Calculated properties

Calculations on the yttrium nickel carbide YNiC2 [P4/nmm, #129] with r2SCAN meta-GGA yield a density of 6.18 g/cm³, a cohesive energy of 6.32 eV/atom and a states at Fermi level of 0.416 per eV per atom.
With r2SCAN meta-GGA, we obtain for Cm6NiSb2 [P-62m, #189] a volume of 28.1 Å³ per atom.
Calculations on the copper molybdenum oxide Cu2MoO5 [C2/m, #12] with r2SCAN+U yield a gain of a spin spiral over the lowest collinear order of 0.0 meV per magnetic atom, a twist of the spin spiral of 0 ° per nm, an angle from collinear of the spiral's nearest spins that turn of 0.00 ° and a share of a twist's cost that competing couplings take away of 5 %.
When BaSn3 (P63/mmc) is measured, the volume is 30.93 Å³/atom (120 K, diffraction). With r2SCAN meta-GGA, we obtain for the Ba-Sn compound BaSn3 [R-3m, #166] (spin-unpolarized) a volume of 36.0 Å³ per atom.
Calculations on LaV3Sb4 [Cm] with r2SCAN meta-GGA yield a net magnetic moment of 0.00 μB per atom.
Calculations on the manganese zirconium oxide MnZrO3 [P6_3cm, #185] with r2SCAN+U yield a gain of a spin spiral over the lowest collinear order of 0.0 meV per magnetic atom, a twist of the spin spiral of 0 ° per nm and an angle from collinear of the spiral's nearest spins that turn of 0.00 °.
Calculations on the iron carbide Fe9C2 [P321, #150] with r2SCAN meta-GGA yield a volume of 10.8 Å³ per atom.
With G0W0@r2SCAN (with r2SCAN's spin-orbit coupling added), we obtain for Tl4SnS3 [P21/c] a theoretical least direct gap by G0W0 with spin-orbit coupling of 1.53 eV and a theoretical excess of the least direct gap over the band gap by G0W0 with spin-orbit coupling of 0.01 eV.
Calculations on V3As2Se3 [P63/mmc] with r2SCAN+rVV10 yield a theoretical band gap of 0.00 eV.
Experimentally, MgAl2O4 (Fd-3m) has a volume of 9.45 Å³/atom (diffraction). With r2SCAN meta-GGA, we obtain for magnesium aluminate [I-42d, #122] a volume of 11.0 Å³ per atom.
Calculations on Mn4AsPo3 [P-6m2, #187] with r2SCAN meta-GGA yield a volume of 24.2 Å³ per atom.
With r2SCAN+rVV10, we obtain for CrZrSe3F [C2/m] (remark: the magnetic order is undecided) a largest atomic moment of 2.98 μB, a magnetisation of 0.28 T, a size of the spin polarisation at Fermi level of 74 % and a lead of parallel spins over the best other order of 0.0 meV per magnetic atom.
Experimentally, FeCr2O4 (spinel, Fd-3m) has a density of 4.97 g/cm³. With r2SCAN+U, we obtain for FeCr2O4 [I41/amd] a density of 5.02 g/cm³ and an energy above competing phases of -49 meV/atom.
Calculations on Ga4GeSb2Se [I-42m] with r2SCAN+rVV10 yield a formation energy of -0.25 eV per atom.
Calculations on the scandium gold phosphide Sc2Au3P4 [P4/mmm, #123] with r2SCAN+rVV10 yield a density of 7.79 g/cm³, an energy above competing phases of 284 meV/atom, a cohesive energy of 4.31 eV/atom and a states at Fermi level of 0.26 per eV per atom.
With r2SCAN meta-GGA, we obtain for the calcium copper arsenide CaCuAs [P6_3/mmc, #194] a volume of 19.8 Å³ per atom.
With r2SCAN meta-GGA, we obtain for L12 Ir3Zr a formation energy of -0.80 eV per atom.
Calculations on the gadolinium indium oxide GdIn2O4 [P2_1/m, #11] with r2SCAN meta-GGA yield a density of 7.14 g/cm³, an energy above competing phases of 58 meV/atom, a cohesive energy of 5.26 eV/atom and a states at Fermi level of 0.04 per eV per atom.
With r2SCAN+U, we obtain for CoFeO5P [Pnma, #62] a largest atomic moment of 3.90 μB, a magnetisation of 0.00 T and a lead of parallel spins over the best other order of -73 meV per magnetic atom.
Calculations on Mn4AlSnGe [P4/nmm] with r2SCAN meta-GGA yield a volume of 15.7 Å³ per atom.
With r2SCAN meta-GGA, we obtain for the yttrium ruthenium oxide YRuO4 [P2_1/c, #14] a theoretical band gap of 0.80 eV.
Calculations on the indium tungsten oxide In2WO3 [P-1, #2] with HSE06 hybrid DFT yield a formation energy of -1.38 eV per atom.
Calculations on PtSiSb2 [P21/c] with r2SCAN+rVV10 yield a formation energy of -0.34 eV per atom.
Calculations on the niobium bismuth antimonide NbBi2Sb [P4/nmm, #129] with r2SCAN+rVV10 yield a formation energy of 0.04 eV per atom.
With r2SCAN+rVV10, we obtain for GaSn3As5 [R3m] a volume of 25.8 Å³ per atom.
Calculations on SrCoO5As [C2/c, #15] with r2SCAN+U yield a lead of the best altermagnetic order over the best other of -2.2 meV per magnetic atom.
Calculations on the aluminum vanadium sulfide AlV3S6 [P-1, #2] with r2SCAN meta-GGA (remark: the magnetic order is undecided) yield a largest atomic moment of 1.91 μB, a magnetisation of 0.40 T and a size of the spin polarisation at Fermi level of 100 %.
Calculations on the K-Al-Bi compound KAlBi [Pbcm, #57] with r2SCAN meta-GGA yield a formation energy of -0.30 eV per atom.
With r2SCAN meta-GGA, we obtain for the strontium yttrium tin antimonide SrYSnSb3 [P2_1/m, #11] a net magnetic moment of 0.00 μB per atom.
With HSE06 hybrid DFT, we obtain for the magnesium rhenium nitride MgReN3 [Ama2, #40] a theoretical least direct gap of 2.68 eV.
In the lab, NiSe (phase not stated) shows a formation enthalpy of -14.7 kcal/mol (precipitated). With r2SCAN+rVV10, we obtain for NiSe [R3m] a formation energy of -0.35 eV per atom.
With r2SCAN+U, we obtain for the strontium yttrium chromium oxide Sr2YCrO5 [P-42_1m, #113] a volume of 13.9 Å³ per atom.